Simulation summary

calcium tantalum oxynitride (Pmc21) by HSE06 → calculated band gap 2.75 eV; vs experiment: CaTaO2N (perovskite, Pnma): optical gap 2.4 eV (powder, from absorption onset wavelength, diffuse reflectance)
potassium aluminum antimonide KAlSb4 (Pnma) by r2SCAN → calculated band gap 0.53 eV
WMo2O6 (P42/mnm) by r²SCANh → calculated band gap 0.96 eV
copper gallium aluminum selenide Cu2GaAlSe4 (I-4) by HSE06 → calculated band gap 1.83 eV; vs experiment: CuAl0.5Ga0.5Se2 (alloy): band gap 2.21 eV (single crystal, 10 K, from A exciton series, wavelength-modulated reflectivity)
Bi2OS2 (P4/nmm) by G0W0 with spin-orbit coupling → calculated band gap 0.74 eV; vs experiment: optical gap 0.99 eV (from a Tauc plot that assumes a direct transition, at an unstated temperature, by diffuse reflectance, on a powder)
Ag2HgGeS4 (Pc) by HSE06 → calculated band gap 1.58 eV
scandium hafnium oxide Sc2HfO5 (Cmcm) by G0W0 with spin-orbit coupling → calculated band gap 7.37 eV
MgZr(BO3)2 (R-3) by HSE06 → calculated band gap 6.06 eV
intermetallic Fe5Co (P-3m1) by r2SCAN → calculated band gap 0.00 eV
DyOF (R-3m) by HSE06+D3 (remark: 4f levels left out) → calculated band gap 6.70 eV
wurtzite zinc telluride by DD-RSH-CAM with spin-orbit coupling → calculated band gap 2.53 eV; vs experiment: ZnTe (P63mc): band gap 2.3 eV (nanostructure, micro-photoluminescence of single nanowires at room temperature)
nickel zinc antimonide Ni6ZnSb (Fm-3m) by r2SCAN → calculated band gap 0.00 eV